Computed values

Nd3CaNaGeS4 (Cm) by r²SCAN (remark: 4f levels left out) => computed band gap 0.32 eV
Bi7La7CaTeO32 (P1) by HSE => computed band gap 2.46 eV
ordered Ge0.125Si0.875 (P6_3mc), start: r²SCAN by GW (G₀W₀@r2SCAN) => computed band gap 0.95 eV
Sn2Rb2O3 (R-3m) by HSE => computed band gap 1.79 eV
Sc5O4N2 (Cmcm) by r²SCAN => computed band gap 0.00 eV
Sr3GeO4(O2) (Cmc21) by HSE => computed band gap 4.58 eV
WHfC (P3m1) by r²SCAN => computed band gap 0.00 eV
MnTi2O6 (Pnnm) by HSE => computed band gap 2.63 eV
VS2 (R-3m) by r2SCAN+rVV10 => computed band gap 0.24 eV
NbAsO4 (Pnma) by HSE => computed band gap 3.65 eV
Mg3B2N4 (I213) by HSE => computed band gap 4.71 eV
Mg11RuW12O48 (P2) by r2SCANh => computed band gap 0.83 eV
Ca15Sn16RuO48 (R3) by B3LYP => computed band gap 2.18 eV
Al2BeC2 (R3m) by HSE06 with spin-orbit coupling => computed band gap 1.57 eV
Ga8In3GdF36 (P-3) by r²SCAN => computed band gap 5.28 eV
SnPbK2I2Cl4 (P2_1/c) by G0W0 with spin-orbit coupling => computed band gap 2.73 eV
CaMgW2N4 (P-3m1) by HSE => computed band gap 1.12 eV
MgB3N (Immm) by HSE => computed band gap 1.02 eV
orthorhombic WTe2 by HSE => computed band gap 0.00 eV [experiment: WTe2 (1T' monolayer, Pmn21): band gap = 0.06 eV (monolayer, film, doped, ARPES)]
SiSe2 (Pna2_1) by HSE => computed band gap 3.19 eV [experiment: SiSe2 (phase not stated): band gap = 2.4 eV]
Be8BPO6N4 (P2_1) by r2SCAN+rVV10 => computed band gap 5.95 eV
Sn5Zn12Si7N24 (C2) by r²SCAN => computed band gap 2.05 eV
Ga4Bi2O9 (Pbam) by r2SCANh => computed band gap 4.19 eV [experiment: band gap = 2.75 eV (powder)]
ordered In1.5Ga0.5O3 (R-3) by HSE => computed band gap 3.03 eV
TaSrRb2O3F3 (R3m) by DD-RSH-CAM with spin-orbit coupling => computed band gap 8.77 eV
PdLa2 (C2/m) by BEEF-vdW => computed band gap 0.00 eV
ordered Hf0.75Zr0.25O2 (P-1) by HSE => computed band gap 5.51 eV
BeBaTe2 (I-42d), start: HSE06 by G₀W₀@HSE06 with spin-orbit coupling => computed band gap 2.26 eV
In2SnO5 (Cmcm) by an optimally tuned hybrid with spin-orbit coupling => computed band gap 3.76 eV
HfRb2Te3 (P2_1/c) by HSE => computed band gap 0.80 eV
ReCuO4 (P-43m) by r2SCAN+U+rVV10 => computed band gap 2.55 eV
Mg12Ni23VO36 (Cm) by r2SCAN+U => computed band gap 1.30 eV